Computed values

Ti2CN [R-3m] (at 7.5 GPa) was studied in GGA-PBEsol, where its a equals 2.978 Å, its c equals 14.61 Å, its volumetric mass density equals 5.406 g/cm³, its average nearest-neighbour interatomic distance equals 2.105 Å, its shortest center-to-vertex distance in the Ti coordination polyhedron equals 2.104 Å and its maximum first-shell bond length around titanium equals 2.110 Å.
wurtzite MgO [P63mc] (+1.6% uniaxial strain along [11-20]) was studied in GGA-PBEsol, where its a equals 3.329 Å, its c equals 4.875 Å, its volumetric mass density equals 2.846 g/cm³, its average nearest-neighbour interatomic distance equals 1.975 Å, its shortest center-to-vertex distance in the O coordination polyhedron equals 1.975 Å and its maximum first-shell bond length around oxygen equals 2.001 Å. Measurements on unstrained MgO (Fm-3m) find a density of 3.581 g/cm³.
hexagonal TiReS₄ [P6̄m2, no. 187] (at 2 GPa) was studied in rev-vdW-DF2, where its a equals 3.255 Å, its c equals 11.48 Å, its volumetric mass density equals 5.713 g/cm³, its average nearest-neighbour interatomic distance equals 2.406 Å and its average distance from the Ti site to its 6 nearest neighbors equals 2.414 Å.
orthorhombic MgSn₂ZnO₄ [Imm2, no. 44] (at 3 GPa) was studied in r²SCAN+rVV10, where its a equals 5.405 Å, its lattice parameter b equals 5.511 Å, its c equals 8.177 Å, its volumetric mass density equals 5.333 g/cm³, its average nearest-neighbour interatomic distance equals 2.036 Å and its average distance from the Mg site to its 4 nearest neighbors equals 1.984 Å.
Within r²SCAN, orthorhombic NaLaZr₂O₆ [Imm2, no. 44] is found to have an a of 5.809 Å, a lattice parameter b of 8.096 Å, a c of 5.752 Å, a volumetric mass density of 5.406 g/cm³ and an average nearest-neighbour interatomic distance of 2.149 Å.
Within PBE+D3(BJ), monoclinic HfZrS₂Se₂ [Pm, no. 6] (+1.6% uniaxial strain along [010]) is found to have an a of 5.887 Å, a lattice parameter b of 3.736 Å, a c of 6.333 Å, a volumetric mass density of 5.862 g/cm³, an average nearest-neighbour interatomic distance of 2.582 Å and a shortest center-to-vertex distance in the Zr coordination polyhedron of 2.552 Å.
rhombohedral ScMnNi₄In₂ [R3̄m, no. 166] (-1.5% biaxial strain in the (0001) plane) was studied in GGA-PBE, where its a equals 4.301 Å, its c equals 21.63 Å, its volumetric mass density equals 8.114 g/cm³, its average nearest-neighbour interatomic distance equals 2.626 Å, its shortest center-to-vertex distance in the Ni coordination polyhedron equals 2.615 Å and its maximum first-shell bond length around nickel equals 3.152 Å.
Zr2Sn2S7Se [P3m1] was studied in r²SCAN+D3(BJ), where its a equals 3.679 Å, its c equals 23.86 Å, its volumetric mass density equals 4.293 g/cm³, its average nearest-neighbour interatomic distance equals 2.577 Å, its shortest center-to-vertex distance in the Se coordination polyhedron equals 2.683 Å and its maximum first-shell bond length around selenium equals 2.683 Å.
Within GGA-PBE, InBAs2 [P-4m2] (+4.5% biaxial strain in the (001) plane) is found to have an a of 3.954 Å, a c of 5.640 Å, a volumetric mass density of 5.188 g/cm³, an average nearest-neighbour interatomic distance of 2.351 Å, a shortest center-to-vertex distance in the In coordination polyhedron of 2.624 Å and a maximum first-shell bond length around indium of 2.624 Å.
hexagonal Be₃Gd₂Zn₃Sb₃ [P6̄2m, no. 189] was studied in PBE+U, where its a equals 7.981 Å and its c equals 3.976 Å.
tetragonal ordered W₀.₅Mo₀.₅O₃ [P4/nmm, no. 129] was studied in r²SCAN, where its a equals 5.293 Å, its c equals 8.040 Å, its volumetric mass density equals 5.540 g/cm³, its average nearest-neighbour interatomic distance equals 1.810 Å, its shortest center-to-vertex distance in the Mo coordination polyhedron equals 1.718 Å and its maximum first-shell bond length around molybdenum equals 1.891 Å.
orthorhombic Mn₂Co₂N [Cmmm, no. 65] was studied in GGA-PBEsol, where its a equals 5.640 Å, its lattice parameter b equals 6.384 Å, its c equals 2.752 Å, its volumetric mass density equals 8.101 g/cm³, its average nearest-neighbour interatomic distance equals 1.879 Å and its shortest center-to-vertex distance in the N coordination polyhedron equals 1.854 Å.
orthorhombic CaFeOS [Cmc2₁, no. 36] was studied in GGA-PBE, where its a equals 3.746 Å, its lattice parameter b equals 6.515 Å, its c equals 11.09 Å, its volumetric mass density equals 3.535 g/cm³, its average nearest-neighbour interatomic distance equals 2.080 Å and its shortest center-to-vertex distance in the S coordination polyhedron equals 2.270 Å.
Within GGA-PBE, ErCrB4 [Pbam] is found to have an a of 5.908 Å, a lattice parameter b of 11.41 Å and a c of 3.417 Å. As measured, ErCrB4 (Pbam) has a = 5.906, b = 11.41, c = 3.436 Å (polycrystal, powder X-ray diffraction, on the paper's own axes).
monoclinic CuC₅N₃H₄S [P2₁, no. 4] was studied in PBE+D3(BJ), where its a equals 3.737 Å, its lattice parameter b equals 10.56 Å, its c equals 8.164 Å, its volumetric mass density equals 2.103 g/cm³, its average nearest-neighbour interatomic distance equals 1.234 Å and its angle between the a and c axes of the conventional cell equals 98.39 degrees.
Within r²SCAN, monoclinic Pb₃Ti₂SnO₉ [Cm, no. 8] is found to have an a of 9.978 Å, a lattice parameter b of 5.628 Å, a c of 6.944 Å, a volumetric mass density of 8.348 g/cm³, an average nearest-neighbour interatomic distance of 2.032 Å and an angle between the a and c axes of the conventional cell of 91.21 degrees.